With r²SCAN+U, we obtain for Cs₄ZnP₂ [R3̄m] a G-modulus of 6 GPa and a Young's modulus E of 17 GPa. With r²SCAN+U, we obtain for orthorhombic bismuth iron oxide a G-modulus of 76 GPa and a Young's modulus E of 200 GPa. With r²SCAN+rVV10, we obtain for Ca₃Sn₂O₇ [Cmc2₁] a G-modulus of 71 GPa and a Young's modulus E of 185 GPa. Calculations on Zr₂ZnSb₃ [P4̄m2] with r²SCAN+rVV10 yield a G-modulus of 56 GPa and a Young's modulus E of 140 GPa. Calculations on Sr7Pt3 [P63mc] with r²SCAN yield a G-modulus of 10 GPa and a Young's modulus E of 28 GPa. With r²SCAN, we obtain for La4Pt3 [R-3c] a G-modulus of 16 GPa and a Young's modulus E of 44 GPa. Calculations on Ag₂MgGeO₄ [Pc] with r²SCAN+rVV10 yield a G-modulus of 20 GPa and a Young's modulus E of 56 GPa. With r²SCAN+U, we obtain for Li3Cr2VO6 [C2/m] a G-modulus of 85 GPa and a Young's modulus E of 211 GPa. Calculations on NaTmGeO4 [Pnma] with r²SCAN yield a G-modulus of 54 GPa and a Young's modulus E of 137 GPa. Calculations on AgCdGaTe3 [C2221] with r²SCAN+rVV10 yield a G-modulus of 16 GPa and a Young's modulus E of 43 GPa. Calculations on CsAlF4 [P-62m] with r²SCAN yield a G-modulus of 24 GPa and a Young's modulus E of 60 GPa. Calculations on Ca₃Re₄Ge₄ [I4̄3m] with r²SCAN yield a G-modulus of 48 GPa and a Young's modulus E of 125 GPa. With r²SCAN+rVV10, we obtain for BaSrMgWO₆ [F4̄3m] a G-modulus of 91 GPa and a Young's modulus E of 226 GPa. With r²SCAN+rVV10, we obtain for InAsSe [C2/m] a G-modulus of 15 GPa and a Young's modulus E of 39 GPa. Calculations on GaSiS₃ [P3̄1m] with r²SCAN+rVV10 yield a G-modulus of 21 GPa and a Young's modulus E of 54 GPa. When ThO2 (Fm-3m) is measured, the shear modulus is 97.2 GPa (single crystal, 298 K) and the Young's modulus is 240 GPa (ceramic, 99.5% pure, not fully dense (9.25 g/cm3)). Calculations on cubic thorium(IV) oxide with r²SCAN+rVV10 yield a G-modulus of 96 GPa and a Young's modulus E of 249 GPa. Calculations on olivine-type Mg2SiS4 [Pnma] with r²SCAN+rVV10 yield a G-modulus of 34 GPa and a Young's modulus E of 87 GPa. Calculations on erbium oxide hydroxide [P2₁/m] with r²SCAN+rVV10 yield a G-modulus of 68 GPa and a Young's modulus E of 173 GPa. With r²SCAN, we obtain for lithium orthotellurate [R3̄] a G-modulus of 45 GPa and a Young's modulus E of 104 GPa. Calculations on TbNi₃CuB [P6/mmm] with r²SCAN yield a G-modulus of 74 GPa and a Young's modulus E of 193 GPa. Measurements on HfSiO4 (I41/amd) find a Young's modulus of 297 GPa (powder, nanoindentation). Calculations on hafnon (hafnium(IV) silicate) with r²SCAN yield a G-modulus of 114 GPa and a Young's modulus E of 296 GPa. With r²SCAN+rVV10, we obtain for maslovite (BiPtTe) a G-modulus of 38 GPa and a Young's modulus E of 102 GPa. Calculations on MgZn₂Te₃ [Cc] with r²SCAN+rVV10 yield a G-modulus of 20 GPa and a Young's modulus E of 52 GPa. Calculations on Cu3Ru4O12 [Im-3] with r²SCAN yield a G-modulus of 109 GPa and a Young's modulus E of 284 GPa.